DFT results

Within r2SCAN meta-GGA, W2IrRh [Pmma] (1 + 1 superlattice) is found to have an average volume per atom of 14.8 A^3/atom.
Experimentally, CdTe (F-43m) has a volume of 34.01 Å³/atom (diffraction). hexagonal CdTe (cadmium(II) telluride) [P63/mmc] was studied in PET-OMat-S (machine-learned potential), where its average volume per atom equals 29.3 A^3/atom.
Within HSE06 hybrid DFT, Nb4Se3S3 [P-1] (2 + 2 superlattice) is found to have an average volume per atom of 19.1 A^3/atom.
cubic TaTi [Pm-3m] (1/1 SL) was studied in DFT (PBEsol), where its average volume per atom equals 16.9 A^3/atom.
Within DFT (PBEsol), rhombohedral Y4C2SeS [R3m] (1/1 SL) is found to have an average volume per atom of 19.1 A^3/atom.
Within PET-OMat-S (machine-learned potential), Mg5Cd5Y2 [Pmma] (2 + 2 superlattice) is found to have an average volume per atom of 23.8 A^3/atom.
InGaP2 [Cmmm] (1 + 1 superlattice) was studied in GFN1-xTB (tight binding), where its average volume per atom equals 25.4 A^3/atom.
Within r2SCAN meta-GGA, MgMnW2O8 [P2] (1 + 1 superlattice) (remark: not the ground state) is found to have an average volume per atom of 11.2 A^3/atom.
Within DFT (PBEsol), BaSrMg4Cu2In2 [P4mm] (2 + 2 superlattice) is found to have an average volume per atom of 25.3 A^3/atom.
tetragonal LaIrPdSb2 [P4/nmm] was studied in MACE-MPA-0 (machine-learned potential), where its average volume per atom equals 22.7 A^3/atom.
orthorhombic Mg4Ta2Pd3Pt3 [Pmma] (2/2 SL) was studied in HSE06 hybrid DFT, where its average volume per atom equals 15.7 A^3/atom.
monoclinic YGe2 [C2/m] was studied in r2SCAN meta-GGA, where its average volume per atom equals 21.9 A^3/atom.
Within MACE-MPA-0+D3(BJ) (machine-learned potential), monoclinic CuHg2BSe2S2 [C2] (1/1 SL) is found to have an average volume per atom of 20.7 A^3/atom.
Within AM05, tetragonal Nb5Pd [P4/mmm] is found to have an average volume per atom of 17.2 A^3/atom.
tetragonal CaGeN [P4/nmm] was studied in HSE06 hybrid DFT, where its average volume per atom equals 15.8 A^3/atom.
monoclinic NaAgCd2In2S6 [Pm] (1/1 SL) was studied in r2SCAN meta-GGA, where its average volume per atom equals 25.6 A^3/atom.
tetragonal CuAgSc2S4 [I-4] (1/1 SL) was studied in rVV10, where its average volume per atom equals 22.9 A^3/atom.
Within PET-OMAD-S (machine-learned potential), tetragonal HfGaSn2 [I4/mmm] is found to have an average volume per atom of 20.7 A^3/atom.
hexagonal HfZrCS [P-6m2] was studied in HSE06 hybrid DFT, where its average volume per atom equals 15.0 A^3/atom.
Within r2SCAN+rVV10, rhombohedral LiCoIrSi [R-3m] (2/2 SL) is found to have an average volume per atom of 11.0 A^3/atom.
In experiments on PdSi (Pnma), the volume is 14.51 Å³/atom (diffraction). MnP-type PdSi [Pnma] was studied in DFT (PBEsol), where its average volume per atom equals 14.5 A^3/atom.
CaRhO [P42/mmc] was studied in SevenNet-l3i5 (machine-learned potential), where its average volume per atom equals 16.8 A^3/atom.
Within HSE06 hybrid DFT, VCoGe2 [P4/nmm] is found to have an average volume per atom of 13.3 A^3/atom.
1T-hafnium(IV) telluride [P-3m1] was studied in r2SCAN+D3(BJ), where its average volume per atom equals 30.8 A^3/atom.
Within DFT (PBEsol), rhombohedral CoPdMnNi [R3m] (1/1 SL) (remark: doubtful) is found to have an average volume per atom of 11.5 A^3/atom.
In the lab, InBr (Cmcm) shows a volume of 32.67 Å³/atom (diffraction). cubic InBr (indium monobromide) [Fm-3m] was studied in AFQMC, where its average volume per atom equals 36.9 A^3/atom.
hexagonal CaFeRuNi3 [P6/mmm] (2/2 SL) was studied in r2SCAN meta-GGA, where its average volume per atom equals 14.6 A^3/atom.
Within r2SCAN+D3(BJ), GeInBiSe [P3m1] is found to have an average volume per atom of 30.4 A^3/atom.
Within LAK, A15 Mo3Ge [Pm-3n] is found to have an average volume per atom of 15.6 A^3/atom.
When CeCuSi (P63/mmc) is measured, the volume is 20.44 Å³/atom (diffraction). Within MACE-MPA-0 (machine-learned potential), hexagonal CeCuSi [P63/mmc] is found to have an average volume per atom of 19.9 A^3/atom.
Within HSE06 hybrid DFT, tetragonal LaPt4 [I4/mmm] is found to have an average volume per atom of 19.0 A^3/atom.
orthorhombic ordered Sn3Te0.5Se0.5 [Pmmm] (1/1 SL) was studied in DFT (PBEsol), where its average volume per atom equals 27.9 A^3/atom.